Q: What does a hybrid's calculation of manganese's light (HSE06 ΔSCF on r2SCAN+U's structure, scaled to measurement) give for rhombohedral ZnSCl2 [R3]?
A: The energy of Mn²⁺'s emission is 2.25 eV.

Task: estimate the HSE06 result for tetragonal FeOsAl4 [I41/amd].
Answer: computed least direct gap 1.31 eV and computed band gap with spin-orbit coupling 1.25 eV

Q: What does PBEsol give for hexagonal PtReN2 [P63/mmc]?
A: The density is 15.50 g/cm³, the energy above competing phases is -157 meV/atom and the states at Fermi level is 0.16 per eV per atom.

Q: What does TDDFT on the F centre (PBE0, in an embedded cluster) give for tetragonal Cs2MgBr4 [I4/mmm]?
A: The mean energy of the F centre's absorption band by TDDFT is 2.37 eV, the photon energy of the lowest part of the F centre's band by TDDFT is 1.96 eV and the splitting of the F centre's band by TDDFT is 0.62 eV.

Q: What does r2SCAN give for Lu2Si2O7 [C2/m]?
A: The volume is 12.5 Å³/atom.
Experimentally, it has a volume of 12.51 Å³/atom (293 K, diffraction).

Task: estimate the HSE06 result for triclinic ScSiTe3 [P-1].
Answer: computed least direct gap 2.12 eV and computed band gap with spin-orbit coupling 1.31 eV

Task: estimate the r2SCAN result for monoclinic CaCd(AsO4)(OH) [C2/c].
Answer: volume 13.5 Å³/atom

Task: estimate the r2SCAN result for monoclinic BaSr6GdMg8O16 [Pm].
Answer: density 4.73 g/cm³, energy above competing phases 165 meV/atom and cohesive energy 5.19 eV/atom

Q: What does G0W0 from r2SCAN give for tetragonal Li2TlCa4InO8 [P4mm]?
A: The computed band gap by G0W0 is 1.86 eV.

Q: What does r2SCAN give for orthorhombic CdTi2O5 [Cmcm]?
A: The bulk modulus is 173 GPa.

Q: What does r2SCAN, against HSE06's band edges give for a Li dopant on a Mg site in orthorhombic LaYMgTeSe3 [Pnma]?
A: The defect's acceptor level, above the valence-band top is 0.61 eV, the defect's deepest level, from the nearer band edge is 0.61 eV, the peak of the defect's emission is 1.70 eV and the defect's classical barrier to capture is 1.45 eV.

Q: What does an optimally tuned hybrid (PBE-based) give for orthorhombic InS [Pnnm]?
A: The tuned share of exact exchange at short range is 23.5 % and the spread of the Wannier function that it's tuned on is 2.70 Å².

Q: What does r2SCAN+rVV10 give for cubic perovskite CsCdF3?
A: The volume is 17.6 Å³/atom.

Task: estimate the r2SCAN result for orthorhombic Y5Sn4 [Pnma].
Answer: density 5.97 g/cm³, energy above competing phases -11 meV/atom, cohesive energy 4.63 eV/atom and states at Fermi level 0.47 per eV per atom

Task: estimate the r2SCAN+rVV10 result for monoclinic ScZr3C3 [P2/m].
Answer: bulk modulus 163 GPa

Q: What does r2SCAN give for tetragonal Fe2Co2BeAs2 [I4/m]?
A: The largest atomic moment is 2.56 μB, the magnetisation is 0.00 T, the size of the spin polarisation at Fermi level is 0.00 % and the lead of parallel spins over the best other order is -10 meV per magnetic atom.

Task: estimate the r2SCAN+D4 result for monoclinic Bi6MoO9Cl6 [Pc].
Answer: net magnetic moment 0.00 μB/atom

Task: estimate the r2SCAN result for an orthorhombic Y2Ge5(114) slab [Pmmn].
Answer: surface energy 0.91 J/m2

Task: estimate the r2SCAN result for monoclinic Ga3RhO6 [P21/m].
Answer: shear modulus 77 GPa and Young's modulus 202 GPa

Q: What does r2SCAN give for a tetragonal Ni5Pt4(110) slab [I4/mmm]?
A: The work function is 5.32 eV.

Task: estimate the HSE06 result for M'-YTaO4 [P2/c].
Answer: computed least direct gap 6.12 eV and computed band gap with spin-orbit coupling 5.69 eV
Experimentally, it has an optical gap of 5.1 eV (at an unstated temperature, from absorption and luminescence, on a powder). Experimentally, YTaO4 (C2/c) has an optical gap of 5.0 eV (single crystal, absorption edge from Tauc plots of polarized transmittance).

Q: What does r2SCAN give for cubic Ta3RhGe2C [Fd-3m]?
A: The formation energy is -0.56 eV/atom.

Q: What does HSE06 give for BaSrZrO4 [P-421m]?
A: The computed least direct gap is 4.87 eV and the computed band gap with spin-orbit coupling is 4.80 eV.

Task: estimate the r2SCAN+U result for a triclinic Tl2Ba5Mn5(SO4)12(1-10) slab [P1] (remark: perhaps lowered by a distortion).
Answer: surface energy 0.53 J/m2

Task: estimate the r2SCAN result for trigonal CoRuCu [P3m1].
Answer: shear modulus 93 GPa and Young's modulus 243 GPa

Task: estimate the r2SCAN result for a perovskite CaNbO3(101) slab.
Answer: surface energy 1.35 J/m2

Q: What does r2SCAN give for the (010) surface of InV2O5 [Cmcm]?
A: The surface energy is 1.13 J/m2.

Q: What does HSE06 give for Zr3Ni3As4 [I-43d]?
A: The computed least direct gap is 1.28 eV.

Task: estimate the r2SCAN+U result for Sr2CoMoO6 [C2/m].
Answer: net magnetic moment 0.00 μB/atom

Q: What does r2SCAN+D4 give for monoclinic TbGeSe3 [P21/c]?
A: The volume is 24.9 Å³/atom.

Task: estimate the HSE06 result for byströmite (MgSb2O6).
Answer: volume 11.2 Å³/atom
Experimentally, it has a volume of 10.97 Å³/atom (diffraction).

Task: estimate the r2SCAN+rVV10 result for Er6NiI10 [P-1].
Answer: formation energy -1.38 eV/atom